Calculated properties

Q: What does PET-MAD-S 1.6 (machine-learned potential) give for YLiSTe [P3m1]?
A: The volume is 26.6 Å^3/atom.

Q: What does DFT-PBEsol give for BaP [C2/m]?
A: The volume is 29.4 Å^3/atom.

Q: What does GAM give for SnInNi₆ [P6̄m2]?
A: The volume is 13.1 Å^3/atom.

Task: estimate the DFT (r2SCAN) result for stannite ZnCu₂SiTe₄.
Answer: volume 26.6 Å^3/atom

Q: What does SevenNet-l3i5 (machine-learned potential) give for AlHg₂AgSe₄ [I4̄2m]?
A: The volume is 28.1 Å^3/atom.

Task: estimate the DFT-PBEsol result for ordered In₀.₂₅Ga₀.₂₅Al₀.₅N [R3̄m].
Answer: volume 9.6 Å^3/atom

Task: estimate the hybrid DFT (HSE06) result for NbTl₂RbSe₄ [I4̄2m] (pressurized to 2 GPa).
Answer: volume 30.6 Å^3/atom

Task: estimate the r2SCAN-L result for Ga₂PdPtTi₂ [P6̄m2].
Answer: volume 15.3 Å^3/atom

Task: estimate the TPSS result for wurtzite CdSe (biaxial ε∥ = +1%, (101̄0) plane).
Answer: volume 30.0 Å^3/atom
Measurements on unstrained CdSe (P63mc) find a volume of 28.05 Å³/atom (diffraction).

Task: estimate the PET-OMAD-S (machine-learned potential) result for HfZrZn2 [P4mm].
Answer: volume 17.8 Å^3/atom

Q: What does DFT-PBEsol give for GeS₂ [I4̄2d] (biaxial ε∥ = +1.5%, (001) plane)?
A: The volume is 23.7 Å^3/atom.
As measured, unstrained GeS2 (I-42d) has a volume of 22.88 Å³/atom (diffraction).

Task: estimate the TPSS result for TiHf₂Sb [P4/mmm].
Answer: volume 20.3 Å^3/atom

Task: estimate the PET-OMat-S (machine-learned potential) result for ordered MgS₀.₄Se₀.₂Te₀.₄ [R3m].
Answer: volume 28.1 Å^3/atom

Q: What does SevenNet-l3i5+D3(BJ) (machine-learned potential) give for ordered Ba₀.₅Sr₀.₅La₂MgO₅ [I422]?
A: The volume is 15.1 Å^3/atom.

Q: What does DFT-PBEsol give for WGe [P2₁3]?
A: The volume is 15.2 Å^3/atom.

Task: estimate the DFT (r2SCAN) result for Ta₂BaO₆ [P3̄1m] (biaxial ε∥ = +3%, (112̄0) plane).
Answer: volume 16.2 Å^3/atom